{"compound": "LiIrIn2", "space_group": "Fm-3m", "method": "GGA-PBEsol", "cell volume per atom [Å^3/atom]": 16.7, "measured": "volume = 16.88 Å³/atom (diffraction)"}